- InAlPSb (Pmm2): SCAN+rVV10 computed band-gap energy 0.50 eV
- Ca2Co3Au (R-3m), +1% biaxial strain in the (10-10) plane: DFT-LDA density of electronic states g(E) within roughly 0.2 eV on either side of the Fermi level 0.884 states/eV per atom, degree of spin polarisation around EF -60.57 %, largest local spin magnetic moment μ_spin 1.377 Bohr magnetons
- ordered Ba0.8Ca0.2Te (I4/mmm): r2SCAN meta-GGA (remark: doubtful) electron effective mass 0.40 mₑ
- K2NaLiSe2 (P-4m2): DFT (PBEsol) formation energy from the elements -1.13 eV atom⁻¹
- gallium orthoniobate (GaNbO4) (F-43m): DFT (PBEsol) bulk modulus 91 GPa
- TiSnPt3Se10 (P3m1), at 1.5 GPa: r²SCAN+D3(BJ) density of electronic states g(E) within roughly 0.4 eV on either side of the Fermi level 0.207 states/eV per atom
- SrIrZn2 (R3m), -4.5% biaxial strain in the (0001) plane: DFT (PBEsol) density of electronic states g(E) within roughly 0.2 eV on either side of the Fermi level 0.402 states/eV per atom, average band velocity magnitude at EF 4.121 10⁵ m/s, strain energy 62.79 meV atom⁻¹, mean in-plane normal stress in the tension-positive convention -10.51 GPa
- TiNiIrSn (I-4m2): r²SCAN+rVV10 computed band-gap energy 0.00 eV
- FeSi-type RuSi (P213), +0.5% uniaxial strain along [110]: PET-MAD-S 1.6 (machine-learned potential) volume per atom 13.1 Å^3/atom
- NiSn2 (R-3m), on the lattice of AuSn2: HSE06 hybrid DFT computed band-gap energy 0.00 eV
- LiAlS2 (R-3m): PET-MAD-S 1.6 (machine-learned potential) (remark: doubtful: the cell is unstable against strain in DFT) C11 112.0 GPa, C12 26.46 GPa, C13 15.01 GPa, C33 181.7 GPa, C44 -17.43 GPa
- AlN (P63/mmc): LAK volume per atom 8.4 Å^3/atom [measured: AlN (P63mc): volume = 10.43 Å³/atom (diffraction)]
- AlB2-type NbB2 (P6/mmm): DFT (PBEsol) density of electronic states g(E) within roughly 0.2 eV on either side of the Fermi level 0.334 states/eV per atom, average band velocity magnitude at EF 8.329 10⁵ m/s
- ordered Al1.5Ga0.5O3 (Pc), -1% uniaxial strain along [010]: DFT (PBEsol) strain energy 1.048 meV atom⁻¹, uniaxial tensile stress (negative in compression) -3.901 GPa
- NaHgSbS4 (I-4): DFT (PBEsol) Debye temperature (elastic) 106.1 K
- Ga5AlN4As2 (P3m1): BEEF-vdW volume per atom 15.2 Å^3/atom
- PbFe2S4 (I4/m): DFT (PBEsol) magnetization M 0.00 Bohr magnetons per atom
- NiPd2Sn (P4/mmm): SOGGA11 computed band-gap energy 0.00 eV
- WRh4 (I4/m): DFT-LDA density of electronic states g(E) within roughly 0.2 eV on either side of the Fermi level 1.182 states/eV per atom
- ScAgS2 (P3m1): DFT (PBEsol) bulk modulus 80 GPa
- Zr5Ta (P-62m): DFT-LDA formation energy from the elements 0.09 eV atom⁻¹
- ScB3As4 (P-4m2): HSE06 hybrid DFT (remark: without LO-TO splitting) highest-frequency Γ mode without LO–TO splitting 737 1/cm
- ordered Sn0.4Ge0.6 (R3m): PET-OMAD-S (machine-learned potential) C44 22.23 GPa, Poisson's ratio νH in the Hill approximation 0.289, empirically estimated Vickers hardness 3.827 GPa, vL (polycrystal) 3.933 km s⁻¹, transverse wave speed cT in a polycrystalline solid 2.143 km s⁻¹, Debye temperature (elastic) 236.1 K
- HfZrCSb (P-6m2): r2SCAN meta-GGA density of electronic states g(E) within roughly 0.2 eV on either side of the Fermi level 0.454 states/eV per atom